Simulation summary

zirconium molybdenum germanide Zr2MoGe6 (C222) by r²SCAN → E_form -0.4 eV/atom
lanthanum gallium germanide La3Ga2Ge4 (C2/m) by HSE (remark: doubtful: it includes the strain energy of another functional's geometry) → E_form -0.8 eV/atom
intermetallic Pt12Sn3Pb (Im-3m) by PET-OMAD-S (machine-learned potential) → E_form -0.3 eV/atom
ordered Ta0.125Nb0.875P (Cmm2) by TM (remark: doubtful: it includes the strain energy of another functional's geometry) → E_form -1.1 eV/atom
barium titanium oxide BaTiO3 (C222_1) by mBEEF (remark: doubtful: it includes the strain energy of another functional's geometry) → E_form -3.4 eV/atom; vs measured: BaTiO3 (P4mm): formation enthalpy -1660 kJ/mol (298 K, Barin's thermochemical tables)
Pb1 S2 Se1 Sn2 (Cmc2_1) by GGA-PBEsol → E_form -0.5 eV/atom
strontium calcium telluride SrCa2Te3 (P-3m1) by PET-OMAD-S (machine-learned potential) → E_form -1.7 eV/atom
HgZn2SSe2 (I-4m2) by GGA-PBEsol → E_form -0.5 eV/atom
ordered GeS1.5Te0.5, 2D form by r²SCAN → E_form -0.1 eV/atom
Ge1 Nb1 Si2 Ta2 Ti3 (Amm2) by PET-MAD-S 1.6 (machine-learned potential) → E_form -0.6 eV/atom
P1 Se3 Sr1 (P2_1/c) by GGA-PBEsol → E_form -1.0 eV/atom
intermetallic V2Cu5Ni (P-4m2) by SevenNet-l3i5 (machine-learned potential) → E_form 0.1 eV/atom